{"compound": "Y2RuCo", "space_group": "Fm-3m, no. 225", "method": "SevenNet-l3i5 (machine-learned potential)", "longitudinal speed of sound in a polycrystal [km/s]": 3.956, "transverse speed of sound in a polycrystal [km/s]": 1.649, "elastic Debye temperature [K]": 206.4}
{"compound": "lutetium monosilicide", "space_group": "P21/m, no. 11", "method": "HISS", "volume [Å³ per atom]": 20}
{"compound": "cubic cuprous nitride", "system": "Mg_Cu, 1/24 substitution", "method": "r2SCAN+SOC", "remark": "doubtful: it includes the strain energy of another functional's geometry", "substitution energy [eV]": -0.6}
{"compound": "Hf3TiAs4", "space_group": "P3m1, no. 156", "system": "Nb_Ti, 1/4 substitution", "method": "PET-OMat-S (machine-learned potential)", "substitution energy [eV]": 1.0}
{"compound": "Ta3Al2", "space_group": "P4/mbm", "system": "(100) surface, 10.4 Å film", "method": "vdW-DF3-opt2", "remark": "doubtful: it includes the strain energy of another functional's geometry", "surface energy [J/m²]": 2.9}
{"compound": "WZ indium monophosphide", "system": "Al_In, 1/24 substitution", "method": "DFT (r2SCAN)", "calculated widest gap near the Fermi level [eV]": 1.197, "calculated gap between filled and empty levels [eV]": 1.197, "lab value": "InP (P63mc): band gap = 1.42 eV (nanostructure, 300 K, photoluminescence)"}
{"compound": "SrLaAuSTe2", "space_group": "Cmcm, no. 63", "system": "Na_Sr, 1/6 substitution", "method": "DFT (PBEsol)", "substitution energy [eV]": 2.5}
{"compound": "iron(II) diphosphate", "space_group": "P21/c, no. 14", "system": "(010) surface, slab thickness = 14.7 Å", "method": "r2SCAN+rVV10", "net moment [μB per atom]": 0.7}
{"compound": "In2HfSe3", "space_group": "P21/m, no. 11", "system": "Hf_i^{0}, periodic cell with 48 atoms", "method": "rVV10", "remark": "doubtful: the moment doesn't fit the electron count, so bands are partly filled on this k-mesh", "net spin moment of the cell [μB]": 0.500, "largest spin moment on one atom [μB]": 0.093}
{"compound": "calcium polonide", "space_group": "Fm-3m, no. 225", "method": "PET-MAD-S 1.6 (machine-learned potential)", "bulk modulus [GPa]": 38}
{"compound": "VPt3Zn2", "space_group": "P4/mmm", "method": "DFT (PBEsol)", "density of states within about 0.2 eV of the Fermi level [states/eV per atom]": 0.510, "shear modulus (Hill average) [GPa]": 91.60, "Young's modulus (Hill average) [GPa]": 241.1, "elastic constant C11 [GPa]": 400.9, "elastic constant C12 [GPa]": 103.7, "elastic constant C13 [GPa]": 168.9}
{"compound": "CoPt2Ni2Si4", "space_group": "P3m1, no. 156", "system": "(11-20) surface, slab thickness = 7.8 Å", "method": "BEEF-vdW", "density of states within about 0.2 eV of the Fermi level [states/eV per atom]": 0.646}